Compound, Symmetry, Case, Theory, Remark, Result, measured
Mg₃Zn₃S₂Se₄, No. 115, "iron atom occupying a zinc lattice site (next to 2 S and 2 Se), Fe doping level: 16.7%", PBEsol, -, net spin moment of the cell 4 μB; largest spin moment on one atom 3.222 μB, -
hexagonal-diamond Ge, P63/mmc, "(11-20) surface, 10.0 Å film, hydrogen-capped", HSE06, -, ionization energy 4.86 eV, -
Zr₂PtNiSn₂, No. 160, -, MACE-MPA-0 (machine-learned potential), without LO-TO splitting, top optical phonon 211 cm-1, -
CeRh₂P₂, No. 129, -, MACE-MPA-0 (machine-learned potential), -, volume 16.5 Å³/atom, -
BiYO₂Te, No. 107, -, rev-vdW-DF2, -, calculated smallest direct gap 1.627 eV, -
SnGe₂S₅O, No. 1, -, PBE, -, volume 24.4 Å³/atom, -
Zn₂CoGaN, No. 123, -, LDA (VWN), -, calculated band gap 0.00 eV, -
(11-20)-oriented MgZnO₂ surface, No. 156, 9.8 Å thin film, PBEsol, -, calculated smallest direct gap 2.090 eV, "MgZnO2 (alloy, P63mc): band gap = 4.5 eV (film)"
CoPt, -, "(11-20)-oriented slab, slab thickness ca. 8 Å, Miller indices {110} referred to the underlying cubic lattice", PBE, -, work function 4.85 eV, -
(100)-oriented rutile germanium dioxide surface, -, 4.4 Å thin film, LDA, doubtful: it includes the strain energy of another functional's geometry, surface energy 1.36 J/m2, -
TiTaSi₂, No. 71, "neutral tantalum on the titanium site, biaxial ε∥ = +1%, (010) plane in the ordered lattice's basis, cell size 32 atoms, μi at pure-element values", PBEsol, doubtful: it includes the strain energy of another functional's geometry, defect formation energy 0.66 eV, -
(001)-oriented W₂MoSi₆ surface, No. 12, 8.9 Å thin film, WC, -, calculated band gap 0.00 eV, -